Simulation summary

Within DFT-PBE, a LiGaAsI(11-20) slab (R3m) (8.3 Å thick film) is found to have a surface energy of 0.32 J/m2.

Ga4TeSeS2 (Pm) was studied in DFT-PBE, where its bulk modulus equals 32 GPa.

a W2MoSi6(001) slab (C222) (19.9 Å thick film) was studied in DFT-r2SCAN (remark: doubtful: it includes the strain energy of another functional's geometry), where its surface energy equals 2.12 J/m2.

A 2D sheet of ScNbN2Br2 (Pmm2) (2-layer-thick film) was studied in DFT (LDA) (remark: doubtful), where its work function equals 7.12 eV.

Zr2AlRu3 (P-3m1) was studied in MACE-MPA-0 (machine-learned potential), where its volume equals 16.2 Å³/atom.

Cd3ZnTeSe3 (R3m) was studied in DFT-PBE, where its volume equals 29.7 Å³/atom.

a Si2CGe(11-20) slab (R3m) (8.4 Å thick film) was studied in DFT-PBEsol, where its surface energy equals 0.63 J/m2.

Within DFT-PBEsol, the (100) surface of GaB2N3 (Imm2) (4.1 Å film) is found to have a theoretical smallest direct gap of 1.055 eV.

Within DFT-PBE, W-site Sc in a sheet of WTe2 (1 of 12 replaced) is found to have a lattice constant a of 3.603 Å, a height between the outermost atoms of 3.665 Å, a mean distance from the doped site to its 6 nearest neighbours of 2.867 Å and a change in area per atom of 2.000 %.

a LaCuOSe(100) slab (P4/nmm) (8.0 Å thick film) was studied in PBE+D4+U (remark: doubtful: it includes the strain energy of another functional's geometry), where its surface energy equals 1.02 J/m2.

The (100) surface of PtNiGeSi (Pmn21) (10.7 Å film) was studied in DFT-PBE, where its density of states at the Fermi level equals 0.324 states/eV per atom.

Within RPBE, a Mn2Fe2Co(100) slab (C2/m) (5.7 Å thick film) is found to have a net magnetic moment of 2.69 μB/atom.

Within MACE-MPA-0 (machine-learned potential), a neutral Al-on-Ga antisite defect in Cu2AlGaS4 (I-4) (32-atom supercell, referenced to the pure elements) is found to have a formation energy of -0.92 eV.

Within DFT-r2SCAN, Ir-site Sb in RuIrO4 (Cmmm) (1 of 4 replaced) is found to have a lattice constant a of 6.410 Å, a lattice constant b of 6.381 Å, a lattice constant c of 3.151 Å, a mean distance from the doped site to its 6 nearest neighbours of 1.992 Å and a change in volume per atom of 1.407 %.

A (10-10) film of ZnTe (about 11 Å thick, with S for the outermost Te) was studied in DFT-PBEsol, where its theoretical band gap equals 1.37 eV.

zircon-type ThGeO4 was studied in DFT-PBEsol, where its bulk modulus equals 166 GPa. When it is measured, the bulk modulus is 166 GPa (powder, high-pressure diffraction).